Calculated properties

formula, symmetry, case, functional, remark, result, experiment
Zn5SSe4, No. 160, "(11-20) surface, 4.0 Å film", DFT-PBE, -, calculated direct band gap 2.478 eV, "ZnS0.2Se0.8 (P63mc): band gap = 2.84 eV (nanostructure, UV-vis absorption edge)"
PtNi3Al4, No. 123, "neutral Al vacancy (V_Al) (13-fold site), 32-atom cell", DFT-r2SCAN, -, average nearest-neighbor outward relaxation at the defect site -0.018 Å; displacement d_max of the most displaced host atom 0.086 Å, -
ZrSn2S5Se, No. 156, "Bi at the Se position (Bi_Se), 1 in 4", r2SCAN+D3(BJ), -, a 3.677 Å; c-axis length 18.21 Å; average bond length at the dopant site (3 nearest neighbors) 3.022 Å; relative variation of the volume per atom 0.985 %, -
Al4Hf3C6, No. 166, -, DFT-r2SCAN, -, "near-Fermi-level density of states (DOS, window half-width ≈ 0.4 eV) 0.124 states/eV per atom", -
HfSnO4, No. 141, -, SCAN, doubtful: it includes the strain energy of another functional's geometry, enthalpy of formation -2.61 eV/atom, -
BiCuSeO, No. 129, "(100) surface, 7.7 Å film", DFT (LDA), -, E_surf 0.63 J m⁻², -
Ga4AlSb5, Imm2, "(100) surface, 6.6 Å film", DFT-PBE, -, mean nearest-neighbour (NN) spacing 2.683 Å; slab thickness between the outermost nuclei 4.917 Å; smallest interatomic separation 2.669 Å, -
ZrTiO4, No. 12, "Nb at the Ti position (Nb_Ti), 1 in 6", DFT-r2SCAN, -, a 12.81 Å; lattice parameter b 3.889 Å; c-axis length 6.811 Å; average bond length at the dopant site (5 nearest neighbors) 1.966 Å; relative variation of the volume per atom 1.315 %, -
NiB, -, "(001) film, about 9 Å thick, with C for the outermost B", revPBE, -, "near-Fermi-level density of states (DOS, window half-width ≈ 0.2 eV) 0.507 states/eV per atom", -
PtNiGe2, No. 31, "(100) surface, 3.6 Å film", DFT (LDA), -, E_surf 1.29 J m⁻², -
Ba2CoWO6, Fm-3m, "neutral Co interstitial, 30-atom cell", r2SCAN+rVV10, doubtful, "near-Fermi-level density of states (DOS, window half-width ≈ 0.4 eV) 0.133 states/eV per atom; spin polarization near the Fermi level -85.26 %", -
GaAlAs2, No. 5, "(100) surface, 8.1 Å film", PBE0@PBE, -, calculated direct band gap 2.455 eV, -
Pt3Pd3Si2Ge, No. 174, -, DFT-PBEsol, -, calculated band-gap energy 0.00 eV, -
Ru2Co3Rh, No. 156, -, DFT-PBEsol, -, V/N 12.0 Å^3/atom, -
MnFeO3, R3c, -, DFT-r2SCAN, not the ground state, net magnetization 1.70 μB/atom, -
Ge2STe, No. 8, "In at the Ge position (In_Ge) (site 4 of 4), 1 in 16", DFT-r2SCAN, -, calculated largest energy gap near the Fermi level 0.226 eV; calculated HOMO-LUMO energy gap ΔEHL 0.000 eV, -
P-AuBr, -, "sheet, 1 layer", DFT (LDA), doubtful, hole effective mass (harmonic mean over directions) 0.799 m₀, -
Na2Li4CdCl8, No. 139, -, PBE+D3(BJ), doubtful: it includes the strain energy of another functional's geometry, "energy of mixing ΔE_mix (reference states: Na6CdCl8 and Li6CdCl8, both in space group Fm-3m) 26.39 meV per atom", -
In2ScGaO6, R3, "Sn substituting for In (site 2 of 2), 1 in 8", DFT-PBEsol, -, energy of substitution 1.00 eV, -
HfZrTi2Se8, No. 25, "In at the Ti position (In_Ti) (site 1 of 2), 1 in 4", DFT-PBEsol, -, calculated HOMO-LUMO energy gap ΔEHL 0.000 eV, -
HfZrO4, No. 65, "(100) surface, 10.4 Å film", rev-vdW-DF2, -, VBM depth below vacuum 7.23 eV, -
CsBiF6, No. 148, "(11-20) surface, 4.1 Å film", SevenNet-0 (machine-learned potential), doubtful, E_surf 0.06 J m⁻², -
SnO, -, sheet, DFT-PBEsol, -, electron affinity χ 2.92 eV, -
half-Heusler MnNiAs, -, "(110) surface, 10.0 Å film", DFT-r2SCAN, -, "near-Fermi-level density of states (DOS, window half-width ≈ 0.2 eV) 0.402 states/eV per atom; largest atomic spin magnetic moment 4.094 Bohr magnetons", -
SrSi2, P4332, "Ge substituting for Si, 1 in 16", DFT-PBEsol, -, energy of substitution -0.07 eV, -
zinc-blende CdTe, F-43m, "(110) surface, 16.1 Å film", PBE0@PBE, -, VBM depth below vacuum 6.04 eV, "ionisation energy = 5.78 eV ((110) face, photothreshold)"
wurtzite AlN, P63mc, "neutral H interstitial, 48-atom cell, N-rich", DFT-PBE, -, ΔEf 3.78 eV, -
Nb3Sn, -, "(111) film, about 7 Å thick, with Au for the outermost Sn", rVV10, doubtful, "near-Fermi-level density of states (DOS, window half-width ≈ 0.2 eV) 1.268 states/eV per atom", -
D019 Ti3Ga, -, -, DFT-PBE, -, "near-Fermi-level density of states (DOS, window half-width ≈ 0.4 eV) 1.004 states/eV per atom", -
Ba4Se3S5, No. 1, -, r2SCAN+rVV10, -, calculated largest energy gap near the Fermi level 1.517 eV; calculated HOMO-LUMO energy gap ΔEHL 1.517 eV, -
Hg5SSe2Te2, No. 8, -, r2SCAN+rVV10, -, calculated HOMO-LUMO energy gap ΔEHL 0.000 eV, -
Si5C, No. 119, "(100) surface, 3.6 Å film, hydrogen-capped", DFT-PBE, doubtful: it includes the strain energy of another functional's geometry, excess energy per unit surface area vs. the bulk and free H2 molecules -0.271 J m⁻², -